## HfTa₂WSi₂ (Fmm2), Al on the Si site (Al_Si), 1 in 12
rMS-RPBEl results
average DOS within approximately ±0.4 eV of the Fermi level: 0.596 states/eV per atom

## Cu₂Co₂TiSnSe₈ (C2/m)
DFT (PBEsol) results
average DOS within approximately ±0.4 eV of the Fermi level: 0.481 states/eV per atom

## PtCuAl4 (C2/m), neutral Al vacancy (next to 1 Cu and 3 Pt), 36-atom cell
DFT (PBEsol) results
remark: doubtful
average DOS within approximately ±0.4 eV of the Fermi level: 0.351 states/eV per atom

## ZnGeN₂ (I-42d)
MACE-MPA-0 (machine-learned potential) results
average volume per atom: 11.8 A^3/atom
lab value: ZnGeN2 (Pna21): volume = 11.40 Å³/atom (diffraction)

## CaPt₃Al₂ (P6/mmm), neutral Al vacancy (V_Al), 36-atom cell
r2SCAN meta-GGA results
average DOS within approximately ±0.4 eV of the Fermi level: 0.322 states/eV per atom

## NbGeAs (P4/nmm)
PBEsol+DMFT results
highest long-lived on-site d-electron moment in the paramagnetic (PM) phase: 0.031 μ_B
max. instantaneous d moment: 1.710 μ_B
mass enhancement factor: 1.062

## La₂Ru₂Zn (C2/m), neutral La antisite on the Ru site (La_Ru), 30-atom cell, from the pure elements
r2SCAN+SOC results
remark: doubtful: it includes the strain energy of another functional's geometry
formation energy: 1.13 eV

## Ga2S2Se (I41md)
HSE06 hybrid DFT results
theoretical widest DOS gap near the Fermi level E_F: 3.440 eV
theoretical highest occupied to lowest unoccupied eigenvalue gap: 3.440 eV

## alpha-UO₃ (P-3m1), (10-10) facet, 19.5 Å film
DFT (PBEsol) results
CBM depth below vacuum: 5.62 eV

## HfTa₃Si₂ (Fmm2)
r2SCAN meta-GGA results
average DOS within approximately ±0.4 eV of the Fermi level: 0.525 states/eV per atom

## Cs2LiPO4 (Cmc21), Pt substituting for Li, 1 in 4
DFT (PBEsol) results
ΔE_sub: 5.91 eV

## MnTe₂ (P-3m1), Al on the Mn site (Al_Mn), 1 in 9
r2SCAN meta-GGA results
average DOS within approximately ±0.4 eV of the Fermi level: 0.397 states/eV per atom
spin polarization near E_F: 52.54 %
net magnetic moment of the simulation cell (spin only): 24.57 μ_B
largest on-site spin moment: 3.747 μ_B

## Rb₂PdAgF₆ (I4/mmm)
PBEsol+DMFT results
highest long-lived on-site d-electron moment in the paramagnetic (PM) phase: 1.175 μ_B
max. instantaneous d moment: 1.563 μ_B

## Sc5S6 (C2/m), (010) surface, 10.9 Å film
HSE06 hybrid DFT results
remark: doubtful: it includes the strain energy of another functional's geometry
surface formation energy: 1.52 J m-2

## Mg₂Al₂Se₅ (P-3m1), 2D sheet, 2 layers
GW (G0W0@PBEsol) results
theoretical direct gap E_g,dir: 2.744 eV

## SiTe₂ (P2₁/c), 2D sheet, 1 layer
rVV10 results
cleaving energy: 0.35 J m-2

## ZrFe5Ga7 (C2), neutral Ga vacancy (next to 6 Fe, 7 Ga and 1 Zr), 26-atom cell
HSE06 hybrid DFT results
average DOS within approximately ±0.4 eV of the Fermi level: 0.303 states/eV per atom
spin polarization near E_F: -12.58 %
net magnetic moment of the simulation cell (spin only): 24.45 μ_B
largest on-site spin moment: 2.992 μ_B

## KCd2Zn2As3 (R-3m), (11-20) surface, 6.3 Å film
HSE12 results
theoretical electronic band gap: 1.36 eV

## CdSnS2 (P63mc), (11-20) surface, 4.0 Å film
DFT-LDA results
theoretical electronic band gap: 1.81 eV

## Sc₃Se (P1), neutral interstitial C (Cᵢ), 32-atom cell, Sc-rich
HSE06 hybrid DFT results
remark: doubtful: it includes the strain energy of another functional's geometry
formation energy: -0.57 eV

## Ti₄NO (I4₁md), (100) facet, 10.4 Å film
r2SCAN meta-GGA results
E_vac − E_F: 3.61 eV

## ordered CsNa₀.₅Li₀.₅Te₀.₂₅Se₀.₇₅ (Fmm2)
DFT (PBEsol) results
formation energy: -1.10 eV/atom

## Pd₃Ni (P6₃/mmc)
r2SCAN meta-GGA results
theoretical electronic band gap: 0.00 eV

## Mg₄Rh₂PtAu (R-3m), neutral Pt vacancy (V_Pt), 32-atom cell, from the pure elements
DFT (PBEsol) results
formation energy: 2.06 eV